Computed values

According to r2SCAN, Zr4InN in P2/m (remark: metallic, and in good metals electrons carry most of the heat) has a Pugh ratio (K/G) of 2.23, a longitudinal acoustic velocity of 5.28 km s⁻¹, a shear-wave speed c_s of 2.80 km s⁻¹, a Debye velocity of 3.13 km s⁻¹, a Debye characteristic temperature of 345 K and a κ_min of 0.83 W/(m·K).
At the r2SCAN level, Pd6InSb in #187 (remark: metallic, and in good metals electrons carry most of the heat) shows a Pugh ratio (K/G) of 3.94, a longitudinal acoustic velocity of 4.39 km s⁻¹, a shear-wave speed c_s of 1.91 km s⁻¹, a Debye velocity of 2.16 km s⁻¹, a Debye characteristic temperature of 255 K and a κ_min of 0.72 W/(m·K).
At the r2SCAN+U level, NiU3O10 in #2 shows a Pugh ratio (K/G) of 2.15, a longitudinal acoustic velocity of 4.79 km s⁻¹, a shear-wave speed c_s of 2.57 km s⁻¹, a Debye velocity of 2.87 km s⁻¹, a Debye characteristic temperature of 351 K and a κ_min of 0.93 W/(m·K).
According to r2SCAN, TbNb6Sn6 in #191 (remark: metallic, and in good metals electrons carry most of the heat) has a Pugh ratio (K/G) of 1.54, a longitudinal acoustic velocity of 5.24 km s⁻¹, a shear-wave speed c_s of 3.09 km s⁻¹, a Debye velocity of 3.43 km s⁻¹, a Debye characteristic temperature of 368 K and a κ_min of 0.83 W/(m·K).
According to r2SCAN, Y4MgIn3 in #139 (remark: metallic, and in good metals electrons carry most of the heat) has a Pugh ratio (K/G) of 2.02, a longitudinal acoustic velocity of 4.13 km s⁻¹, a shear-wave speed c_s of 2.25 km s⁻¹, a Debye velocity of 2.51 km s⁻¹, a Debye characteristic temperature of 251 K and a κ_min of 0.54 W/(m·K).
According to r2SCAN, SrRhCuZn in R3m (remark: metallic, and in good metals electrons carry most of the heat) has a Pugh ratio (K/G) of 2.31, a longitudinal acoustic velocity of 3.98 km s⁻¹, a shear-wave speed c_s of 2.08 km s⁻¹, a Debye velocity of 2.33 km s⁻¹, a Debye characteristic temperature of 251 K and a κ_min of 0.60 W/(m·K).
At the r2SCAN level, Sm3MnAlS7 in #173 shows a Pugh ratio (K/G) of 1.81, a longitudinal acoustic velocity of 4.78 km s⁻¹, a shear-wave speed c_s of 2.69 km s⁻¹, a Debye velocity of 2.99 km s⁻¹, a Debye characteristic temperature of 320 K and a κ_min of 0.73 W/(m·K).
According to r2SCAN, Cu7Ag in #12 (remark: metallic, and in good metals electrons carry most of the heat) has a Pugh ratio (K/G) of 2.94, a longitudinal acoustic velocity of 4.85 km s⁻¹, a shear-wave speed c_s of 2.34 km s⁻¹, a Debye velocity of 2.64 km s⁻¹, a Debye characteristic temperature of 341 K and a κ_min of 1.0 W/(m·K).
At the r2SCAN level, CrCo2Zn in #123 (remark: metallic, and in good metals electrons carry most of the heat) shows a Pugh ratio (K/G) of 1.81, a longitudinal acoustic velocity of 5.45 km s⁻¹, a shear-wave speed c_s of 3.07 km s⁻¹, a Debye velocity of 3.42 km s⁻¹, a Debye characteristic temperature of 448 K and a κ_min of 1.2 W/(m·K).
At the r2SCAN level, Sc4Ru5Al in #123 (remark: metallic, and in good metals electrons carry most of the heat) shows a Pugh ratio (K/G) of 2.43, a longitudinal acoustic velocity of 5.73 km s⁻¹, a shear-wave speed c_s of 2.95 km s⁻¹, a Debye velocity of 3.31 km s⁻¹, a Debye characteristic temperature of 393 K and a κ_min of 1.0 W/(m·K).
According to r2SCAN, V2CoPd in #123 (remark: metallic, and in good metals electrons carry most of the heat) has a Pugh ratio (K/G) of 2.11, a longitudinal acoustic velocity of 5.73 km s⁻¹, a shear-wave speed c_s of 3.09 km s⁻¹, a Debye velocity of 3.45 km s⁻¹, a Debye characteristic temperature of 437 K and a κ_min of 1.2 W/(m·K).
According to r2SCAN, hexagonal FeGe in P6/mmm (remark: metallic, and in good metals electrons carry most of the heat) has a Pugh ratio (K/G) of 1.79, a longitudinal acoustic velocity of 5.28 km s⁻¹, a shear-wave speed c_s of 2.99 km s⁻¹, a Debye velocity of 3.33 km s⁻¹, a Debye characteristic temperature of 405 K and a κ_min of 1.0 W/(m·K). In experiments on it, the mean speed of sound is 3.06 km/s (powder, 298 K, 57Fe nuclear inelastic scattering). In experiments on FeGe (cubic B20, P213), the Debye temperature is 390 K (single crystal, calorimetric, low-temperature specific heat).
At the r2SCAN level, Ni5Ir4 in #139 (remark: metallic, and in good metals electrons carry most of the heat) shows a Pugh ratio (K/G) of 2.05, a longitudinal acoustic velocity of 5.35 km s⁻¹, a shear-wave speed c_s of 2.91 km s⁻¹, a Debye velocity of 3.24 km s⁻¹, a Debye characteristic temperature of 418 K and a κ_min of 1.2 W/(m·K).
At the r2SCAN level, weberite-type Na2Te2O7 shows a Pugh ratio (K/G) of 1.39, a longitudinal acoustic velocity of 6.63 km s⁻¹, a shear-wave speed c_s of 4.02 km s⁻¹, a Debye velocity of 4.44 km s⁻¹, a Debye characteristic temperature of 571 K and a κ_min of 1.5 W/(m·K).
According to r2SCAN, Mg7Au2Sn in #139 (remark: metallic, and in good metals electrons carry most of the heat) has a Pugh ratio (K/G) of 1.94, a longitudinal acoustic velocity of 4.28 km s⁻¹, a shear-wave speed c_s of 2.36 km s⁻¹, a Debye velocity of 2.63 km s⁻¹, a Debye characteristic temperature of 281 K and a κ_min of 0.64 W/(m·K).
At the r2SCAN level, Y5TaN6 in #12 (remark: metallic, and in good metals electrons carry most of the heat) shows a Pugh ratio (K/G) of 1.36, a longitudinal acoustic velocity of 7.30 km s⁻¹, a shear-wave speed c_s of 4.45 km s⁻¹, a Debye velocity of 4.91 km s⁻¹, a Debye characteristic temperature of 612 K and a κ_min of 1.6 W/(m·K).
According to r2SCAN, LiScSiO4 in Pnma has a Pugh ratio (K/G) of 1.62, a longitudinal acoustic velocity of 8.03 km s⁻¹, a shear-wave speed c_s of 4.67 km s⁻¹, a Debye velocity of 5.18 km s⁻¹, a Debye characteristic temperature of 700 K and a κ_min of 2.0 W/(m·K).
At the r2SCAN level, Mg3Pd4Bi in #166 (remark: metallic, and in good metals electrons carry most of the heat) shows a Pugh ratio (K/G) of 3.25, a longitudinal acoustic velocity of 4.09 km s⁻¹, a shear-wave speed c_s of 1.91 km s⁻¹, a Debye velocity of 2.15 km s⁻¹, a Debye characteristic temperature of 249 K and a κ_min of 0.67 W/(m·K).
According to r2SCAN, CoNi2 in #139 (remark: metallic, and in good metals electrons carry most of the heat) has a Pugh ratio (K/G) of 2.20, a longitudinal acoustic velocity of 6.24 km s⁻¹, a shear-wave speed c_s of 3.32 km s⁻¹, a Debye velocity of 3.71 km s⁻¹, a Debye characteristic temperature of 503 K and a κ_min of 1.5 W/(m·K).
According to r2SCAN+U, BaMo2F8 in #71 has a Pugh ratio (K/G) of 2.37, a longitudinal acoustic velocity of 4.31 km s⁻¹, a shear-wave speed c_s of 2.24 km s⁻¹, a Debye velocity of 2.51 km s⁻¹, a Debye characteristic temperature of 305 K and a κ_min of 0.82 W/(m·K).
According to r2SCAN, CuGa2Se4 in #121 (remark: metallic, and in good metals electrons carry most of the heat) has a Pugh ratio (K/G) of 2.13, a longitudinal acoustic velocity of 3.69 km s⁻¹, a shear-wave speed c_s of 1.98 km s⁻¹, a Debye velocity of 2.21 km s⁻¹, a Debye characteristic temperature of 231 K and a κ_min of 0.52 W/(m·K).
At the r2SCAN level, Sr2Al2O5 in #46 shows a Pugh ratio (K/G) of 2.19, a longitudinal acoustic velocity of 7.00 km s⁻¹, a shear-wave speed c_s of 3.73 km s⁻¹, a Debye velocity of 4.16 km s⁻¹, a Debye characteristic temperature of 535 K and a κ_min of 1.5 W/(m·K).
At the r2SCAN level, LaYSc2In4 in R-3m (remark: metallic, and in good metals electrons carry most of the heat) shows a Pugh ratio (K/G) of 2.83, a longitudinal acoustic velocity of 3.81 km s⁻¹, a shear-wave speed c_s of 1.87 km s⁻¹, a Debye velocity of 2.10 km s⁻¹, a Debye characteristic temperature of 212 K and a κ_min of 0.48 W/(m·K).
According to r2SCAN, Sr2Fe2OS2F2 in #139 has a Pugh ratio (K/G) of 1.83, a longitudinal acoustic velocity of 5.47 km s⁻¹, a shear-wave speed c_s of 3.08 km s⁻¹, a Debye velocity of 3.42 km s⁻¹, a Debye characteristic temperature of 403 K and a κ_min of 1.0 W/(m·K).
At the r2SCAN level, Zr5Al11 in #99 (remark: metallic, and in good metals electrons carry most of the heat) shows a Pugh ratio (K/G) of 1.31, a longitudinal acoustic velocity of 7.06 km s⁻¹, a shear-wave speed c_s of 4.35 km s⁻¹, a Debye velocity of 4.80 km s⁻¹, a Debye characteristic temperature of 548 K and a κ_min of 1.3 W/(m·K).
At the r2SCAN level, BaSn2F11 in #65 shows a Pugh ratio (K/G) of 2.20, a longitudinal acoustic velocity of 4.29 km s⁻¹, a shear-wave speed c_s of 2.29 km s⁻¹, a Debye velocity of 2.55 km s⁻¹, a Debye characteristic temperature of 285 K and a κ_min of 0.70 W/(m·K).
At the r2SCAN level, WFe3Al2 in #123 (remark: metallic, and in good metals electrons carry most of the heat) shows a Pugh ratio (K/G) of 1.65, a longitudinal acoustic velocity of 5.59 km s⁻¹, a shear-wave speed c_s of 3.24 km s⁻¹, a Debye velocity of 3.59 km s⁻¹, a Debye characteristic temperature of 457 K and a κ_min of 1.2 W/(m·K).
At the r2SCAN level, Mn5Ge3B in #193 (remark: metallic, and in good metals electrons carry most of the heat) shows a Pugh ratio (K/G) of 1.58, a longitudinal acoustic velocity of 5.79 km s⁻¹, a shear-wave speed c_s of 3.39 km s⁻¹, a Debye velocity of 3.76 km s⁻¹, a Debye characteristic temperature of 483 K and a κ_min of 1.3 W/(m·K).
At the r2SCAN level, vimsite (calcium metaborate dihydrate) shows a Pugh ratio (K/G) of 1.85, a longitudinal acoustic velocity of 7.21 km s⁻¹, a shear-wave speed c_s of 4.04 km s⁻¹, a Debye velocity of 4.50 km s⁻¹, a Debye characteristic temperature of 666 K and a κ_min of 2.1 W/(m·K).
At the r2SCAN level, Ru9Zn7Sb8 in #225 (remark: metallic, and in good metals electrons carry most of the heat) shows a Pugh ratio (K/G) of 1.94, a longitudinal acoustic velocity of 5.22 km s⁻¹, a shear-wave speed c_s of 2.88 km s⁻¹, a Debye velocity of 3.21 km s⁻¹, a Debye characteristic temperature of 368 K and a κ_min of 0.90 W/(m·K).
According to r2SCAN, Ti2CoAs in #11 (remark: metallic, and in good metals electrons carry most of the heat) has a Pugh ratio (K/G) of 1.83, a longitudinal acoustic velocity of 6.27 km s⁻¹, a shear-wave speed c_s of 3.52 km s⁻¹, a Debye velocity of 3.92 km s⁻¹, a Debye characteristic temperature of 475 K and a κ_min of 1.2 W/(m·K).
At the r2SCAN level, BaCdO2 in #62 shows a Pugh ratio (K/G) of 2.32, a longitudinal acoustic velocity of 4.61 km s⁻¹, a shear-wave speed c_s of 2.41 km s⁻¹, a Debye velocity of 2.70 km s⁻¹, a Debye characteristic temperature of 313 K and a κ_min of 0.80 W/(m·K).